Simulation summary

ordered Ga0.5Al0.5N (#26) by HSE06 → magnetization M 0.00 μB/atom
Nb3GaO9 (#26) by DD-r²SCANH with spin-orbit coupling → DD-r2SCANH minimum direct gap minus fundamental gap 0.02 eV
Al6TaHf (#123) by PBEsol → ΔE_f -0.36 eV per atom
hR24-WB3 (R-3m) by r2SCAN → ΔE_f -0.31 eV per atom
PdNaH2 (#123) by r2SCAN → elongation of the equilibrium morphology 1, Wulff shape flatness 1.33, fraction of the Wulff shape covered by the predominant {hkl} family 52 %, Wulff-shape surface energy Σγ_hkl A_hkl/ΣA_hkl 0.71 J/m^2, E_form (5 nm NP) -0.242 eV per atom, Wulff shape sphericity Ψ 0.93
dittmarite-type KMnPO4·H2O, (010) slab by r²SCAN+U → surface energy γ 0.45 J/m^2
ordered TiGa1.5Al0.5 (#65) by r2SCAN → ΔE_f -0.48 eV per atom
Y4SiC2 (#63), (130) slab by r²SCAN+rVV10 → WF 3.27 eV
ZnCu2SiTe2Se2 (#5) by DD-r²SCANH with spin-orbit coupling → DD-r2SCANH minimum direct gap minus fundamental gap 0.00 eV
MnGdGe (#129) by r2SCAN → bulk modulus B_0 77 GPa
V3B2 (#127), spin-restricted by r2SCAN → calculated energy band gap 0.00 eV [measured: V3B2 (P4/mbm): band gap 0 eV (metallic, no gap)]
Al5Fe2Ti (#139) by r2SCAN → magnetization M 0.56 μB/atom
weberite-type TaDy3O7 (#20) by r2SCAN → ΔE_f -3.75 eV per atom
GaPd (#62), spin-restricted by r2SCAN → average volume per atom 15.7 Å3/atom [measured: GaPd (P213): volume 14.68 Å³/atom (295 K, diffraction)]
IrHfCa (#129), (001) slab by r2SCAN (remark: on (001), with the saddle 0.82 eV below the gas) → r²SCAN barrier height E_b for dissociative chemisorption of gaseous H2O 0.00 eV
Fe5Ni3 (P4/mmm) by r2SCAN → magnetization M 2.01 μB/atom [measured: Fe0.625Ni0.375 (alloy): saturation moment per atom 1.914 μB (2 K, mean moment, mainly fcc)]